211 MAX phase Nb₂AlC, +1.5% biaxial strain in the (0001) plane / RPBE / near-Fermi-level density of states (DOS, window half-width ≈ 0.2 eV) 0.418 states/eV per atom
Hg₂SeTe (space group P4/mmm) / PBEsol / density 10.05 g/cm³ / average nearest-neighbor distance ⟨d_NN⟩ 2.920 Å / cell parameter a 4.146 Å / cell length c 5.840 Å / average distance from the Hg site to its 6 nearest neighbors 2.928 Å
Ga3AlAs4 (space group Amm2), at 6 GPa / PBE / average electron effective mass 0.06 mₑ
HfNiSi₂ (space group Pmm2) / PBEsol / density 8.415 g/cm³ / average nearest-neighbor distance ⟨d_NN⟩ 2.432 Å / cell parameter a 3.729 Å / b-axis length 12.75 Å / cell length c 4.871 Å / average Ni-site bond length (first coordination sphere) 2.614 Å
WMo₃S₈ (space group P6̄m2) / PBE / average electron effective mass 0.59 mₑ
SiO₂ (space group I4₁/amd) / GW (G0W0@PBEsol) / computed minimum direct band gap 9.791 eV; vs experiment: SiO2 (P42/mnm): optical gap = 8.75 eV (single crystal, 290 K, optical absorption threshold)
PdSn (space group Pm-3m) / PBEsol / E_form -0.40 eV per atom
MnTe (space group P63/mmc), +3% biaxial strain in the (11-20) plane / PBEsol (remark: doubtful) / cell length c 6.375 Å / longest center-to-vertex distance in the Mn coordination polyhedron 3.188 Å; vs experiment: unstrained MnTe (α, NiAs type, P63/mmc): a = 4.13, c = 6.672 Å (175 K)
rutile SnO2 (space group P42/mnm), at 4 GPa / PBEsol / cell volume per atom 12.0 Å³/atom; vs experiment: SnO2 (P42/mnm) at ambient pressure: volume = 11.92 Å³/atom (diffraction)
CsSrGa4H4 (space group P2/m) / PET-OMat-S (machine-learned potential) / isotropic shear modulus μ (Hill approximation) 21.10 GPa / Young's modulus E in the Hill approximation 51.41 GPa
ZrPtS₄, 2D sheet / HSE06 / E_vac − E_VBM 6.64 eV
Cu₄ClI₃ (space group Cm), at 2 GPa / vdW-DF / cell volume per atom 27.8 Å³/atom